Calculated properties

Cu2CdSiSe4 (Pmn21), Te substituting for Cu, 1 in 8 | GGA-PBEsol | net spin magnetic moment per cell: 0.983 μ_B | maximum spin magnetic moment on a single atom: 0.229 μ_B
TaMoCo₄Pt₂ (#38), point defect Mo_Ta[0], 32-atom cell | r2SCAN meta-GGA | mean density of states in a window of roughly ±0.4 eV centred on E_F: 0.589 states/eV per atom | electron spin polarization in an energy window around E_F: 13.80 % | net spin magnetic moment per cell: 15.87 μ_B | maximum spin magnetic moment on a single atom: 1.310 μ_B
Li₂PtH₆ (#225) | GGA-PBEsol | calculated E_g^dir: 4.295 eV
Zn₂WO₄ (#15), (0 0 1) surface, 6.5 Å film | PET-MAD-S 1.6 (machine-learned potential) (remark: doubtful: the cells may differ in a second way, such as a distortion that only some of them made, so their differences needn't come from the stated change) | surface energy γ: 0.75 J m⁻²
Ag₂GeTe₃ (#9), point defect Si_Ge, 1 in 6 | DFT-LDA (remark: doubtful: it includes the strain energy of another functional's geometry) | substitution energy E_sub: -0.01 eV
CsYLuBr₇ (#38) | DFT-LDA | calculated VBM–CBM gap: 2.83 eV
BaLa₂Co (#164), (11-20) surface, 8.1 Å film | HSE06 hybrid DFT | mean density of states in a window of roughly ±0.2 eV centred on E_F: 0.878 states/eV per atom
Ca₂BN (#12) | r2SCAN meta-GGA | unit-cell edge length a: 12.90 Å | cell parameter along the b axis: 3.571 Å | unit-cell parameter c: 9.309 Å
TiIn₂ (#65), (0 1 0) surface, 13.1 Å film | r2SCAN meta-GGA | mean nearest-neighbor separation: 2.947 Å | film thickness measured between the outermost atomic centers: 11.58 Å | minimum atomic pair distance r_min: 2.880 Å
AgCd₂GaS₄ (#31), point defect Ni_Ga, 1 in 4 | HSE06 hybrid DFT | calculated largest spacing between adjacent energy levels near the Fermi level: 1.204 eV | calculated HOMO-LUMO energy gap ΔE_HL: 1.204 eV | net spin magnetic moment per cell: 3 μ_B | maximum spin magnetic moment on a single atom: 1.706 μ_B [experimental value: undoped AgCd2GaS4 (orthorhombic, Pmn21): optical gap = 2.15 eV (300 K)]
RaCd₂P₂ (#164), (11-20) surface, 11.0 Å film | HSE06 hybrid DFT | surface energy γ: 0.59 J m⁻²
Ta₄MoSSe₉ (#8), point defect As_Se (site 9 of 9), 1 in 27 | r2SCAN meta-GGA (remark: doubtful: it includes the strain energy of another functional's geometry) | substitution energy E_sub: 1.50 eV
TiO (#189), point defect Lu_Ti (3-fold site), 1 in 18 | r2SCAN meta-GGA | mean density of states in a window of roughly ±0.4 eV centred on E_F: 0.136 states/eV per atom
Al₂Si₂S₃O₃ (#1) | GGA-PBEsol (remark: doubtful) | conduction-band effective mass: 0.55 m_0
Na₃Ca₂TaO₆ (#70), (0 0 1) surface, 9.8 Å film | r²SCAN+rVV10 | conduction band minimum below the vacuum level: 0.85 eV
Sr₂CaAu (#62), (1 1 0) surface, 9.4 Å film | GGA-PBEsol | surface energy γ: 0.54 J m⁻²
Y4AlCl5 (C2/m), (010) surface, 5.6 Å film | HSE06 hybrid DFT | calculated VBM–CBM gap: 0.00 eV
Ru5NiIr5Co (Imm2) | GGA-PBEsol | mean density of states in a window of roughly ±0.4 eV centred on E_F: 1.069 states/eV per atom | electron spin polarization in an energy window around E_F: -3.53 % | maximum spin magnetic moment on a single atom: 0.697 μ_B | alloy formation enthalpy from the Immm parent compounds Ru₅Ir₆Co and Ru₅Ni₆Co: 8.824 meV atom⁻¹
Mg₂Au₂Ag (#127), point defect Mg_Ag[0], 30-atom cell | DFT-LDA | mean density of states in a window of roughly ±0.4 eV centred on E_F: 0.298 states/eV per atom
chalcopyrite AgInSe₂ (#122), (1 1 0) surface, 4.3 Å film | DFT-LDA (remark: doubtful: it includes the strain energy of another functional's geometry) | surface energy γ: 0.39 J m⁻²
MnNiZn₃Cd₃ (#38) | PET-OMat-S (machine-learned potential) | atomic volume: 16.3 Å³/atom
TaNb2W8 (C2/m), (001) surface, 20.6 Å film | PET-OMat-S (machine-learned potential) | surface energy γ: 3.25 J m⁻²
ordered Cd₀.₅Hg₀.₅S₀.₅Se₀.₅ (#6), point defect Au_Cd (site 1 of 2), 1 in 8 | DFT-LDA (remark: doubtful: it includes the strain energy of another functional's geometry) | substitution energy E_sub: 2.08 eV
Rb₂PdBrCl₂I (#38) | LAK | conduction-band effective mass: 0.63 m_0
V3C (Pnma), (010) surface, 13.1 Å film | r2SCAN meta-GGA | mean density of states in a window of roughly ±0.2 eV centred on E_F: 0.869 states/eV per atom
NiCo₂Ge₂ (#51), point defect Au_Co (10-fold site), 1 in 12 | GGA-PBEsol | unit-cell edge length a: 4.949 Å | cell parameter along the b axis: 3.791 Å | unit-cell parameter c: 6.665 Å | ⟨d_NN⟩ (dopant site, 10-fold coordination): 2.568 Å | atomic volume change ΔΩ/Ω_0: 3.014 %
Fr2ScInCl6 (Fm-3m), (110) surface, 7.7 Å film | r2SCAN meta-GGA | conduction band minimum below the vacuum level: 2.62 eV
NiAs-type TiS | HSE06 hybrid DFT | mean density of states in a window of roughly ±0.4 eV centred on E_F: 0.397 states/eV per atom
Zr₆BI₁₂ (#148) | HISS | mean density of states in a window of roughly ±0.4 eV centred on E_F: 0.148 states/eV per atom
ScCo₂Sn (#123) | r2SCAN meta-GGA | elastic stiffness c13: 88.76 GPa | elastic stiffness c33: 216.0 GPa | elastic stiffness c44: 81.30 GPa | maximum spin magnetic moment on a single atom: 0.928 μ_B | ν_VRH: 0.256 | longitudinal wave velocity of the polycrystalline aggregate: 5.550 km s⁻¹ [experimental value: ScCo2Sn (Fm-3m): ordered moment = 0.55 μB (for Co, magnetization at 5 K)]
Ti₃Al₂ (#166), point defect v_Ti[0] (next to 6 Al and 8 Ti), 35-atom cell, Ti-rich | r2SCAN meta-GGA | defect formation energy: 2.39 eV
ordered PbS₀.₅Te₀.₅ (#12), (0 0 1) surface, 14.3 Å film | DFT-LDA | VBM depth below vacuum: 4.34 eV